Computed values

SevenNet-l3i5 (machine-learned potential) gives RbTlI<sub>2</sub>O<sub>6</sub> (space group Pm) a volume per atom of 19.7 A^3/atom. LDA predicts that In<sub>3</sub>Al<sub>2</sub>P<sub>3</sub>As<sub>2</sub> (space group R3m) (at p = 3 GPa) has a volume per atom of 23.0 A^3/atom. PBEsol predicts that SrCaNiGa (space group R3m) has a volume per atom of 28.4 A^3/atom. LDA gives Mg<sub>2</sub>CuGaS<sub>4</sub> (space group I-42m) a volume per atom of 19.7 A^3/atom. AM05 predicts that Ag<sub>2</sub>MgGeS<sub>2</sub>Se<sub>2</sub> (space group Fmm2) has a volume per atom of 23.7 A^3/atom. AM05 predicts that wurtzite CdS (space group P6<sub>3</sub>mc) (uniaxial strain ε = -2% along [0001]) has a volume per atom of 24.9 A^3/atom. Measurements on unstrained CdS (P63mc) find a volume of 25.12 Å³/atom (diffraction). PBEsol predicts that MgCdHg<sub>2</sub>Se<sub>4</sub> (space group Pm) has a volume per atom of 28.0 A^3/atom. r2SCAN gives Rb2Cs2OBr2 (space group I4/mmm) a volume per atom of 41.1 A^3/atom. MACE-MPA-0 (machine-learned potential) gives Sr2Li2CoO2S2 (space group I4/mmm) (+0.75% uniaxial strain along [001]) (remark: doubtful: it relaxed to a cell whose proportions differ from the given one's by over 8%) a volume per atom of 16.2 A^3/atom. PET-OMat-S (machine-learned potential) gives InGa4PAs4 (space group R3m) a volume per atom of 24.4 A^3/atom. MS-PBEl predicts that YScV<sub>2</sub>O<sub>8</sub> (space group I-4) (biaxial ε<sub>∥</sub> = +1.5%, (001) plane) has a volume per atom of 11.6 A^3/atom. r2SCAN gives ScAgS<sub>2</sub> (space group C2) a volume per atom of 19.8 A^3/atom. OFR2 predicts that V<sub>3</sub>Co<sub>2</sub>Ir (space group C2/m) has a volume per atom of 12.1 A^3/atom. r2SCAN predicts that BaTiAs<sub>2</sub> (space group P6<sub>3</sub>/mmc) has a volume per atom of 24.6 A^3/atom. r2SCAN+rVV10 gives YTiSi (space group P4/nmm) a volume per atom of 20.4 A^3/atom. r2SCAN predicts that MgIrZn (space group Amm2) has a volume per atom of 14.6 A^3/atom.